Task: estimate the GW (G₀W₀@PBE) result for Ga2Al2P3As in Amm2 (+3.6% shear strain between [001] and [010]).
Answer: calculated bandgap 1.85 eV

Q: What does PBEsol0 give for Ga4TeSe2S in P3m1, trigonal?
A: The calculated bandgap is 1.76 eV.

When Cs3Sb2Cl9 (P321) is measured, the band gap is 2.96 eV (powder, diffuse reflectance).
Task: estimate the DFT (LDA) result for alpha-Cs3Sb2Cl9 in P321.
Answer: calculated bandgap 2.15 eV

Task: estimate the DFT-PBE result for Mg3SbH3 in Pm-3m.
Answer: calculated bandgap 1.35 eV

Task: estimate the DFT (LDA) result for SnHfSi2O8 in P2/m (Pm order with 67% unlike pairs) (remark: doubtful: a label or description may not fit the structure that was computed).
Answer: calculated bandgap 1.97 eV

Q: What does DFT-PBEsol give for a two-dimensional crystal of Ba3SnO4 (remark: doubtful)?
A: The calculated bandgap is 0.63 eV.

In the lab, unstrained HfO2 (phase not stated) shows a band gap of 5.9 eV.
Q: What does PBE0@PBE give for HfO2 in P42/nmc, tetragonal (+2% uniaxial strain along [001], other dimensions held)?
A: The calculated bandgap is 7.20 eV.

Q: What does DFT-PBEsol give for LiAgCO3 in P21, monoclinic (P21 order with 67% unlike pairs)?
A: The calculated bandgap is 1.84 eV.

Q: What does HSEsol give for PbHgSeTe in P3m1, trigonal (remark: doubtful: the step to a band edge, which was taken from another method's bands, may not hold here)?
A: The calculated bandgap is 0.32 eV.

Q: What does GW (G₀W₀@LDA) give for KMgAs in P4/nmm (on the lattice of KMgSb)?
A: The calculated bandgap is 1.12 eV.

Task: estimate the DFT-PBE result for MgHgSeTe in Pmm2, orthorhombic (on the lattice of CdHgSeTe).
Answer: calculated bandgap 0.28 eV

Q: What does GW (G₀W₀@PBE) give for InGaAl2N4 in P-42m?
A: The calculated bandgap is 3.07 eV.